Computed values

ordered In1.5Ga0.5O3 (space group R3) was studied in PET-OMat-S (machine-learned potential), where its mean atomic volume equals 12 Å3/atom.

Measurements on MgO (Fm-3m) find a volume of 9.34 Å³/atom (diffraction). Within PBE+D3(BJ), h-MgO (space group P63/mmc) is found to have a mean atomic volume of 11 Å3/atom.

In the lab, MnTe (Fm-3m) shows a volume of 26.73 Å³/atom (diffraction). MnTe (space group P63/mmc) was studied in DFT (PBEsol), where its mean atomic volume equals 21 Å3/atom.

Pt4MgPb (space group P-6m2) (at 10 GPa) was studied in EAM (force field), where its mean atomic volume equals 17 Å3/atom.

In the lab, unstrained GaAs (F-43m) shows a volume of 22.59 Å³/atom (diffraction). Within r2SCAN+rVV10, zinc-blende GaAs (space group F-43m) (+4.5% uniaxial strain along [110]) is found to have a mean atomic volume of 23 Å3/atom.

PdPtSi (space group P-62m) was studied in DFT (PBE), where its mean atomic volume equals 15 Å3/atom.

Within MACE-MPA-0 (machine-learned potential), MoW2S6O3 (space group Cmmm) (at 3 GPa) is found to have a mean atomic volume of 22 Å3/atom.

ordered Ge0.375Si0.625 (space group Cm) (at 2 GPa) was studied in SevenNet-l3i5 (machine-learned potential), where its mean atomic volume equals 21 Å3/atom.

When C (R-3m) is measured, the volume is 8.74 Å³/atom (diffraction). 3R graphite (C) (started as C2/m) was studied in r2SCAN+rVV10, where its mean atomic volume equals 9 Å3/atom.

Within GFN1-xTB (tight binding), Ga5InN6 (space group P31m) (-2% biaxial strain in the (10-10) plane) is found to have a mean atomic volume of 13 Å3/atom.

ordered Ge0.625Si0.375 (space group P3m1) (+1% biaxial strain in the (0001) plane) was studied in AM05, where its mean atomic volume equals 22 Å3/atom.

As measured, unstrained MnNaF4 (P21/c) has a volume of 12.78 Å³/atom (diffraction). MnNaF4 (space group P21/c) (+2% biaxial strain in the (001) plane) was studied in PET-OMat-S (machine-learned potential), where its mean atomic volume equals 14 Å3/atom.